How well do first-principles methods describe NaAlTe2 (I4/mcm)?

### Lattice constant a
| source | value | notes |
|---|---|---|
| GGA-PBEsol | 8.121 Å | calculated |
| r²SCAN | 8.285 Å | calculated |
| experiment | 8.31 Å | - |

### Lattice constant c
| source | value | notes |
|---|---|---|
| r²SCAN | 6.858 Å | calculated |
| GGA-PBEsol | 6.778 Å | calculated |
| experiment | 6.71 Å | - |